Computed values

At the DFT (r2SCAN) level, MnZnS2 (Cm) (+1% biaxial strain in the (010) plane) shows a largest spin moment on one atom of 4.136 μB. According to PBE+U, TiVO4 (P2_1/m, no. 11) (-1.5% (100) biaxial strain) has a largest spin moment on one atom of 1.004 μB. At the DFT (r2SCAN) level, Li5Sn2Mn5O12 (C2, no. 5) shows a largest spin moment on one atom of 4.510 μB. According to DFT (r2SCAN), Na2CoSnO4 (Pc, no. 7) has a largest spin moment on one atom of 2.630 μB. According to DFT (r2SCAN), Mg6CuMnO8 (P4/mmm) has a largest spin moment on one atom of 4.260 μB. At the DFT (PBE) level, YFe4Al8 (I4/mmm, no. 139) shows a largest spin moment on one atom of 1.470 μB. At the DFT (r2SCAN) level, Tl6MnO4 (P6_3mc, no. 186) shows a largest spin moment on one atom of 4.350 μB. At the DFT (r2SCAN) level, Mn2NbVO7 (Ima2, no. 46) shows a largest spin moment on one atom of 4.550 μB. Experimentally, unstrained Sc2MnS4 (cubic spinel, Fd-3m) has an ordered moment of 5.27 μB (single crystal, for Mn, 1.38 K, single-crystal neutron diffraction refinement). At the PW91 level, thiospinel Sc2MnS4 (uniaxial strain ∥ [001]: +0.8%) shows a largest spin moment on one atom of 4.492 μB. According to HSEsol, Mn2BiCl (P4mm, no. 99) has a largest spin moment on one atom of 4.100 μB. According to revTPSS, SbFeO3 (R3c, no. 161) (-0.5% (0001) biaxial strain) has a largest spin moment on one atom of 3.750 μB. According to PBE+U, EuPdSn (Pnma, no. 62) has a largest spin moment on one atom of 6.740 μB. According to DFT (PBE), BaCoSnTe4 (I-4, no. 82) has a largest spin moment on one atom of 2.062 μB. At the DFT (PBE) level, MnCr2TiO6 (R3) shows a largest spin moment on one atom of 4.580 μB. At the PBE+U level, Ba5V3Ni2O15 (P-3m1) shows a largest spin moment on one atom of 1.720 μB. According to hybrid DFT (HSE06), Y2MnFeO6 (P-6m2, no. 187) (at p = 16 GPa) (remark: not the ground state) has a largest spin moment on one atom of 3.774 μB. According to revPBE, AgCrSSe (R3m, no. 160) has a largest spin moment on one atom of 2.808 μB. According to PBE+U, lithium hexafluoromanganate(IV) (P4_2/mnm, no. 136) has a largest spin moment on one atom of 2.922 μB. At the PBEsol+U level, a sheet of CoCrS2Cl2 shows a largest spin moment on one atom of 3.092 μB. At the WC level, TiHf2NbO8 (Cmmm) (+2.4% biaxial strain in the (001) plane) shows a largest spin moment on one atom of 0.446 μB. When Sr2NiWO6 (tetragonal B-site ordered double perovskite, I4/m) is measured, the ordered moment is 1.9 μB (for Ni, 1.5 K, neutron powder diffraction). At the HSEsol level, cubic strontium nickel tungstate (Fm-3m, no. 225) shows a largest spin moment on one atom of 1.724 μB. At the TPSS level, SrFe2TiO6 (R3, no. 146) shows a largest spin moment on one atom of 3.703 μB. According to r2SCAN+rVV10, CeRuPO (P4/nmm, no. 129) has a largest spin moment on one atom of 0.654 μB. According to DFT (r2SCAN), Ca3CrFeO6 (R-3c, no. 167) has a largest spin moment on one atom of 3.970 μB.